DFT results

Crystal; Symmetry; System; Theory; Result; expt.
W-Ag compound WAg; Pmma, orthorhombic; -; DFT-r2SCAN; "density 14.78 g/cm³; mean distance to the nearest neighbour 2.690 Å; lattice constant a 4.605 Å; lattice constant b 2.720 Å; lattice constant c 5.232 Å; mean distance from the W site to its 12 nearest neighbours 2.862 Å"; -
Ru3PtPdNi; Pmm2; -; DFT-PBE; "density 13.21 g/cm³; mean distance to the nearest neighbour 2.569 Å; lattice constant a 2.692 Å; lattice constant b 3.858 Å; lattice constant c 8.029 Å; mean distance from the Ru site to its 12 nearest neighbours 2.699 Å"; -
Ag2GeWSe6; R3, rhombohedral; -; DFT-PBEsol; "density 7.120 g/cm³; mean distance to the nearest neighbour 2.484 Å; lattice constant a 6.533 Å; mean distance from the Ag site to its 6 nearest neighbours 2.731 Å"; -
NaNF6; Fm-3m; -; DFT-PBEsol; "density 2.172 g/cm³; mean distance to the nearest neighbour 1.651 Å; mean distance from the N site to its 6 nearest neighbours 1.557 Å"; -
Sn3ReS6Se2; P3m1, trigonal; -; PBE+D3(BJ); "density 5.814 g/cm³; mean distance to the nearest neighbour 2.582 Å; lattice constant a 3.530 Å; lattice constant c 23.62 Å; mean distance from the Sn site to its 6 nearest neighbours 2.621 Å"; -
trigonal Te; -; -; r2SCAN+D3(BJ); "density 6.190 g/cm³; mean distance to the nearest neighbour 2.850 Å; lattice constant a 4.470 Å; lattice constant c 5.935 Å; mean distance from the Te site to its 2 nearest neighbours 2.850 Å"; density 6.25 g/cm³ (hexagonal chains, 298 K), a = 4.45, c = 5.9 Å (hexagonal)
Mg-In compound MgIn3; Pm-3m, cubic; -; DFT-PBE; "density 6.033 g/cm³; mean distance to the nearest neighbour 3.298 Å; lattice constant a 4.665 Å; mean distance from the In site to its 12 nearest neighbours 3.298 Å"; a = 4.6 Å (L1_2 (AuCu3 type))
Mn2NCl; Pm; -; DFT-PBEsol; "density 4.953 g/cm³; mean distance to the nearest neighbour 1.986 Å; lattice constant a 5.556 Å; lattice constant b 3.164 Å; lattice constant c 6.080 Å; β of the conventional cell 91.91 °"; -
ordered Al0.5Ga0.5P; P3m1, trigonal; -; DFT-PBEsol; "density 3.245 g/cm³; mean distance to the nearest neighbour 2.359 Å; lattice constant a 3.847 Å; lattice constant c 6.334 Å; mean distance from the P site to its 4 nearest neighbours 2.362 Å"; -
cubic FeBiO3; -; -; DFT-r2SCAN; "density 8.990 g/cm³; mean distance to the nearest neighbour 2.093 Å; lattice constant a 3.866 Å; mean distance from the Fe site to its 6 nearest neighbours 1.933 Å"; FeBiO3 (R3c): density 8.39 g/cm³ (polycrystal, X-ray)
B1 LiCl; -; -; DFT-r2SCAN; density 2.146 g/cm³; density 2.07 g/cm³ (cubic, 298 K)
ordered MoS0.5Se1.5; P-3m1, trigonal; -; PBE+D3(BJ); "density 6.678 g/cm³; mean distance to the nearest neighbour 2.486 Å; lattice constant a 3.244 Å; lattice constant c 25.14 Å; mean distance from the Mo site to its 6 nearest neighbours 2.496 Å"; -
LiAgMn2O4 (lithium silver manganese oxide); P2/m, monoclinic; -; DFT-PBE; "density 5.365 g/cm³; mean distance to the nearest neighbour 2.005 Å; lattice constant a 5.560 Å; lattice constant b 2.857 Å; lattice constant c 6.148 Å; β of the conventional cell 113.8 °"; -
Ru5Ni3Ge4 (ruthenium nickel germanide); Pmm2, orthorhombic; -; DFT-PBEsol; "density 10.30 g/cm³; mean distance to the nearest neighbour 2.442 Å; lattice constant a 3.908 Å; lattice constant b 5.018 Å; lattice constant c 7.987 Å; mean distance from the Ru site to its first shell of neighbours 2.717 Å"; -
luzonite-type In0.75Ga0.25As; P-43m, cubic; uniaxially strained by -3% along [110]; DFT (LDA); "density 5.755 g/cm³; mean distance to the nearest neighbour 2.502 Å; shortest distance from Ga to its first shell of neighbours 2.442 Å; longest distance from Ga to its first shell of neighbours 2.461 Å; mean transverse strain 0.855 %"; -
β-Si3N4; P63/m, hexagonal; relaxed from P63/m; DFT-PBEsol; "density 3.151 g/cm³; mean distance to the nearest neighbour 1.741 Å; lattice constant a 7.648 Å; lattice constant c 2.919 Å; shortest distance from Si to another atom 1.738 Å"; density 3.1 g/cm³ (β, ceramic, hot-pressed), a = 7.602, c = 2.907 Å (β)
ZnVO2S; P4/mmm, tetragonal; -; DFT-PBE; "density 4.370 g/cm³; mean distance to the nearest neighbour 2.125 Å; lattice constant a 3.647 Å; lattice constant c 5.153 Å; mean distance from the Zn site to its 4 nearest neighbours 2.579 Å"; -
Ce-Ni-In compound Ce2Ni2In; P4/mbm, tetragonal; -; DFT-PBE; "density 8.197 g/cm³; mean distance to the nearest neighbour 2.794 Å; lattice constant a 7.537 Å; lattice constant c 3.655 Å; mean distance from the Ce site to its 6 nearest neighbours 2.886 Å"; a = 7.53, c = 3.722 Å (polycrystal, X-ray powder diffraction)
CsNaS (cesium sodium sulfide); P4/nmm, tetragonal; -; DFT-PBE; "density 3.345 g/cm³; mean distance to the nearest neighbour 3.124 Å; lattice constant a 4.838 Å; lattice constant c 7.973 Å; mean distance from the S site to its 4 nearest neighbours 2.866 Å"; a = 4.821, c = 7.856 Å (diffraction)
PbCd3Se4 (lead cadmium selenide); R3m, rhombohedral; -; DFT-PBEsol; "density 5.849 g/cm³; mean distance to the nearest neighbour 2.672 Å; lattice constant a 4.335 Å; lattice constant c 45.03 Å; mean distance from the Se site to its first shell of neighbours 2.691 Å"; -
Pt-Ni compound PtNi6; R-3m, rhombohedral; antiferromagnetic order between adjacent (11-20) planes; DFT-PBE; "density 11.03 g/cm³; mean distance to the nearest neighbour 2.481 Å"; -
ZrMoTe4 (zirconium molybdenum telluride); P-6m2, hexagonal; -; rev-vdW-DF2; "density 6.948 g/cm³; mean distance to the nearest neighbour 2.827 Å; lattice constant a 3.714 Å; lattice constant c 13.96 Å; mean distance from the Te site to its 3 nearest neighbours 2.827 Å"; -
Tm-Sc compound TmSc; P-6m2, hexagonal; -; DFT-PBE; "density 6.319 g/cm³; mean distance to the nearest neighbour 3.393 Å; lattice constant a 3.433 Å; lattice constant c 5.506 Å; mean distance from the Sc site to its 12 nearest neighbours 3.413 Å"; -
ordered Ta0.5Nb0.5C; Cm, monoclinic; -; DFT-PBE; "density 10.63 g/cm³; mean distance to the nearest neighbour 2.264 Å; lattice constant a 7.816 Å; lattice constant b 3.054 Å; lattice constant c 7.820 Å; β of the conventional cell 94.82 °"; -
wurtzite AgI; -; starting from the wurtzite structure; PBE+D3(BJ); "density 5.684 g/cm³; mean distance to the nearest neighbour 2.812 Å; lattice constant a 4.587 Å; lattice constant c 7.528 Å; shortest distance from Ag to another atom 2.812 Å"; density 5.67 g/cm³ (β, wurtzite), a = 4.596, c = 7.5 Å (iodargyrite, zincite type, 298 K, X-ray diffraction)
CuGaCl4 (copper gallium chloride); P2/m, monoclinic; -; r2SCAN+D3(BJ); "density 3.671 g/cm³; mean distance to the nearest neighbour 2.378 Å; lattice constant a 5.724 Å; lattice constant b 3.525 Å; lattice constant c 6.165 Å; β of the conventional cell 90.02 °"; -
WVSi4; P4/mmm; -; DFT-PBEsol; "density 7.382 g/cm³; mean distance to the nearest neighbour 2.546 Å; lattice constant a 3.164 Å; lattice constant c 7.798 Å; mean distance from the V site to its 10 nearest neighbours 2.561 Å"; -
ordered NaTa0.5Nb0.5S3; Fm-3m, cubic; -; DFT-PBE; "density 3.764 g/cm³; mean distance to the nearest neighbour 2.615 Å; lattice constant a 9.668 Å; mean distance from the Na site to its 12 nearest neighbours 3.418 Å"; -
ScTaO4; P21; -; DFT-PBEsol; "density 7.425 g/cm³; mean distance to the nearest neighbour 2.013 Å; lattice constant a 4.999 Å; lattice constant b 5.059 Å; lattice constant c 5.202 Å; β of the conventional cell 99.71 °"; -
MgMn2S4 (magnesium manganese sulfide); Fd-3m, cubic; uniaxially strained by -4.5% along [110]; DFT (LDA); "density 3.813 g/cm³; mean distance to the nearest neighbour 2.297 Å; shortest distance from Mg to its first shell of neighbours 2.354 Å; longest distance from Mg to its first shell of neighbours 2.362 Å; mean transverse strain 1.631 %"; -
Ga3AlN3Sb; P3m1, trigonal; -; DFT-PBE; "density 5.257 g/cm³; mean distance to the nearest neighbour 2.056 Å; lattice constant a 3.180 Å; lattice constant c 14.42 Å; mean distance from the Sb site to its 4 nearest neighbours 3.080 Å"; -
ordered Mg0.25Hg0.75S0.5Te0.5; P3m1, trigonal; -; DFT-PBE; "density 6.395 g/cm³; mean distance to the nearest neighbour 2.651 Å; lattice constant a 4.430 Å; lattice constant c 14.45 Å; mean distance from the Hg site to its 4 nearest neighbours 2.766 Å"; -